Calculated properties

MgPd2 [Pnma] | r²SCAN, Reuss's bound at 300 K | bulk modulus (Reuss bound) at 300 K calculated with r²SCAN: 119.5 GPa
beta-ZrSi [Cmcm] | r²SCAN, Reuss's bound at 300 K | bulk modulus (Reuss bound) at 300 K calculated with r²SCAN: 144.1 GPa
CaTaN2 [R-3m] | r²SCAN, Reuss's bound at 300 K | bulk modulus (Reuss bound) at 300 K calculated with r²SCAN: 203.4 GPa
Sc4C3 [I-43d] | r²SCAN, Reuss's bound at 300 K | bulk modulus (Reuss bound) at 300 K calculated with r²SCAN: 113.0 GPa; vs experimental value: bulk modulus = 157 GPa
chalcopyrite copper gallium telluride | r²SCAN, Reuss's bound at 300 K | bulk modulus (Reuss bound) at 300 K calculated with r²SCAN: 52.3 GPa; vs experimental value: bulk modulus = 44 GPa (chalcopyrite)
niobium gallium carbide MAX phase [P63/mmc] | r²SCAN, Reuss's bound at 300 K | bulk modulus (Reuss bound) at 300 K calculated with r²SCAN: 180.5 GPa
double perovskite LiBa2ReO6 [Fm-3m] | r²SCAN, Reuss's bound at 300 K | bulk modulus (Reuss bound) at 300 K calculated with r²SCAN: 86.1 GPa
MAB phase manganese aluminum boride | r²SCAN, Reuss's bound at 300 K | bulk modulus (Reuss bound) at 300 K calculated with r²SCAN: 121.7 GPa